{"compound": "intermetallic Y3Au2Ga", "space_group": "P4/mmm, tetragonal", "method": "DFT (PBEsol)", "ρλ figure of merit for basal-plane transport [10⁻¹⁶ Ω m²]": 15.92, "(ρλ)_c [10⁻¹⁶ Ω m²]": 18.90, "ν (Hill average)": 0.322, "polycrystalline P-wave velocity [km/s]": 3.834, "transverse elastic wave velocity in the polycrystal [km/s]": 1.966, "elastic Debye temperature θ_D [K]": 233.0}
{"compound": "RbMgCsF4", "space_group": "I4mm", "method": "TASK", "effective mass of electrons [m0]": 0.72}
{"compound": "C2SiTi2V", "space_group": "P-6m2, hexagonal", "method": "r2SCAN meta-GGA", "phonon-limited basal-plane resistivity at 300 K [μΩ cm]": 38.05, "phonon-limited resistivity along the c axis at 300 K [μΩ cm]": 48.73, "electron-phonon interaction constant lambda": 0.441, "electron mean free path at 300 K [nm]": 4.641}
{"compound": "L12 AlPt3", "system": "biaxially strained by -1.2% in the (001) plane", "method": "HSE06 hybrid DFT", "cell volume per atom [Å³ per atom]": 14.4}
{"compound": "Cu2Ga2SeTe3", "space_group": "C2, monoclinic", "system": "biaxially strained by -1.2% in the (001) plane", "method": "HSE06 hybrid DFT", "maximum distance from Te to its first-shell neighbors [Å]": 2.637, "ε_⊥ (normal to the (001) plane) [%]": 1.060}
{"compound": "rubidium lithium chloride (RbLiCl2)", "space_group": "P4/nmm, tetragonal", "method": "DFT-LDA", "effective mass of electrons [m0]": 0.42}
{"compound": "F2Mn2OSr2Te2", "space_group": "I4/mmm, tetragonal", "system": "cell parameters taken from Sr2Mn2OSe2F2", "method": "r2SCAN+rVV10", "magnetic moment [Bohr magnetons per atom]": 0.00}
{"compound": "cubic Br3CaRb", "method": "optB88-vdW", "minimum optical phonon frequency ω_min at the Γ point (imaginary modes negative) [cm-1]": 26.01}
{"compound": "zinc-blende HgSe", "space_group": "F-43m", "system": "-1.5% uniaxial strain along [111], other dimensions held", "method": "DFT (PBEsol)", "remark": "without LO-TO splitting", "highest optical phonon frequency at Γ [cm-1]": 130, "measured": "unstrained HgSe (F-43m): highest zone-centre phonon = 132 cm⁻¹ (far-infrared reflectivity)"}
{"compound": "intermetallic MgZrIrCu", "space_group": "F-43m, cubic", "method": "HISS", "remark": "without LO-TO splitting", "highest optical phonon frequency at Γ [cm-1]": 293}
{"compound": "aluminum vanadium oxide (AlVO4)", "space_group": "F-43m, cubic", "method": "PET-OMAD-S (machine-learned potential)", "polycrystalline P-wave velocity [km/s]": 8.225, "transverse elastic wave velocity in the polycrystal [km/s]": 3.466, "elastic Debye temperature θ_D [K]": 422.4}
{"compound": "Se3SnTeZn3", "space_group": "P3m1, trigonal", "method": "r2SCAN meta-GGA", "crystal density [g/cm³]": 5.239, "avg. NN distance r_NN [Å]": 2.548, "unit-cell parameter a [Å]": 4.059, "unit cell dimension c [Å]": 15.09, "mean distance d_avg of the 4 nearest atoms from the Sn site [Å]": 3.037}
{"compound": "intermetallic Ti4Ta4CrMo", "space_group": "P-1, triclinic", "system": "-3.6% (001) biaxial strain, out-of-plane dimension fixed", "method": "PET-MAD-S 1.6 (machine-learned potential)", "remark": "without LO-TO splitting", "highest optical phonon frequency at Γ [cm-1]": 277}
{"compound": "Au4Mg2S7Se", "space_group": "P1, triclinic", "method": "DFT (PBEsol)", "remark": "doubtful", "low-frequency dielectric constant": 22.8}
{"compound": "Pd2AuIn", "space_group": "P4/mmm", "method": "DFT-LDA", "cell volume per atom [Å³ per atom]": 15.9}
{"compound": "InO4V-V", "system": "+3% (001) biaxial strain, out-of-plane dimension fixed", "method": "r2SCAN meta-GGA", "strain energy E_s [meV per atom]": 22.25, "average of the two in-plane principal stresses (tension taken as positive) [GPa]": 9.816}